DFT results

Task: estimate the DFT-PBE result for CsOs2O6 (Fd-3m).
Answer: volume 15 Å3/atom

Task: estimate the r2SCAN+rVV10 result for alpha-Al.
Answer: volume 16 Å3/atom
In the lab, Al (Fm-3m) shows a volume of 16.41 Å³/atom (diffraction).

Q: What does MS2 give for gamma-Si$_{3}$N$_{4}$ (Fd$\bar{3}$m)?
A: The volume is 8 Å3/atom.
Experimentally, Si3N4 (P63/m) has a volume of 10.40 Å³/atom (295 K, diffraction).

Task: estimate the rVV10 result for Ti$_{3}$SiC$_{2}$ MAX phase.
Answer: volume 12 Å3/atom
In experiments on it, the volume is 12.06 Å³/atom (diffraction).

Task: estimate the r2SCAN+D4 result for alpha-KNO$_{3}$.
Answer: volume 15 Å3/atom
In the lab, it shows a volume of 15.96 Å³/atom (298 K, diffraction).

Q: What does vdW-DF-cx give for Ti2GaN (P63/mmc)?
A: The volume is 13 Å3/atom.

Q: What does HSE06+D3 give for Sr2YbNbO6 (P21/c)?
A: The volume is 13 Å3/atom.
Measurements on it find a volume of 13.83 Å³/atom (295 K, diffraction).

Task: estimate the BLYP result for orthorhombic Dy$_{4}$GaSbS$_{9}$ (Aea2).
Answer: volume 24 Å3/atom
Measurements on it find a volume of 21.73 Å³/atom (293 K, diffraction).